DFT results

## ordered Hf0.5Zr0.5NbO4 in Pmm2, orthorhombic
PBEsol results
average volume per atom: 10.6 Å³ per atom

## BaCu3O4 in Cmmm, orthorhombic, biaxially strained by +3% in the (001) plane
PET-OMat-S (machine-learned potential) results
average volume per atom: 16.0 Å³ per atom
lab value: unstrained BaCu3O4 (Cmmm): volume 14.80 Å³/atom (diffraction)

## Ni5Pd3 in I4/mmm, tetragonal, biaxially strained by -0.5% in the (001) plane
PBE results
average volume per atom: 12.7 Å³ per atom

## InAgO in Pma2, orthorhombic, uniaxial strain ∥ [010]: -0.8%
rev-vdW-DF2 results
average volume per atom: 19.1 Å³ per atom

## TiPtSi2 in P4/mmm, tetragonal
BLYP results
average volume per atom: 15.2 Å³ per atom

## Ga6PAs5 in P3m1, trigonal
GFN1-xTB (tight binding) results
average volume per atom: 23.8 Å³ per atom

## ordered Mg0.5Zn0.5In2O4 in F-43m, cubic
SevenNet-0 (machine-learned potential) results
average volume per atom: 13.3 Å³ per atom

## WMo3S8 in P-6m2
PET-OMAD-S+D3(BJ) (machine-learned potential) results
average volume per atom: 16.3 Å³ per atom